Within DFT-r2SCAN, hexagonal MnOsSn (space group No. 194) is found to have a magnetic moment of 1.22 μB/atom.
trigonal In2GaAl3P6 (space group No. 156) was studied in PET-OMat-S (machine-learned potential), where its elastic constant C44 equals 34.20 GPa, its Poisson's ratio (Hill average) equals 0.266, its Vickers hardness (empirical estimate) equals 6.014 GPa, its longitudinal speed of sound in a polycrystal equals 6.006 km/s, its transverse speed of sound in a polycrystal equals 3.392 km/s and its elastic Debye temperature equals 397.1 K.
hexagonal WSi2 (space group P6222) was studied in PET-OMAD-S (machine-learned potential), where its volume equals 13.3 Å³/atom. Measurements on WSi2 (I4/mmm) find a volume of 13.48 Å³/atom (diffraction).
Within DFT-PBEsol, monoclinic CdZnMo2O8 (space group No. 3) is found to have a lattice constant a of 4.833 Å, a lattice constant b of 5.840 Å, a lattice constant c of 4.939 Å, a density of 5.928 g/cm³, a mean distance to the nearest neighbour of 1.868 Å and a β of the conventional cell of 90.52 °.
Within DFT-PBEsol, HfZn3 (space group Pm-3m) is found to have a density of states within about 0.2 eV of the Fermi level of 0.602 states/eV per atom, a mean Fermi velocity of 4.769 10⁵ m/s, a shear modulus (Hill average) of 49.06 GPa, a Young's modulus (Hill average) of 128.9 GPa, an elastic constant C11 of 145.8 GPa and an elastic constant C12 of 100.6 GPa.
orthorhombic SnSiO3 (space group No. 38) was studied in DFT (LDA), where its electron effective mass equals 0.46 m_e.
Within MACE-MPA-0 (machine-learned potential), Cd6ZnS7 (space group I-4m2) is found to have a volume of 25.3 Å³/atom.
ScInN2 (space group R-3m) was studied in DFT-r2SCAN, where its hole mass (harmonic mean over directions) equals 0.424 m_e.
orthorhombic GeSi3 (space group No. 44) (+1.5% biaxial strain in the (010) plane, other dimensions held) was studied in SevenNet-0 (machine-learned potential) (remark: without LO-TO splitting), where its highest zone-center phonon equals 386 cm-1. Measurements on Si0.75Ge0.25 (diamond-type random alloy, Fd-3m) find a highest zone-centre phonon of 502 cm⁻¹ (film, 300 K, Raman scattering).
hexagonal HfReS2Se2 (space group No. 187) (-2.4% biaxial strain in the (0001) plane) was studied in PBE+D3(BJ), where its lattice constant a equals 3.344 Å, its lattice constant c equals 12.21 Å, its density equals 8.243 g/cm³, its mean distance to the nearest neighbour equals 2.513 Å, its shortest distance from Se to its first shell of neighbours equals 2.620 Å and its longest distance from Se to its first shell of neighbours equals 2.620 Å.
Within DFT-PBEsol, Cu2AsBr (space group P3m1) (-1.5% uniaxial strain along [11-20]) is found to have a mean transverse strain of 0.606 %.
Within DFT-r2SCAN, L12 TiPt3 (space group No. 221) is found to have a volume of 15.1 Å³/atom. When it is measured, the volume is 14.80 Å³/atom (diffraction).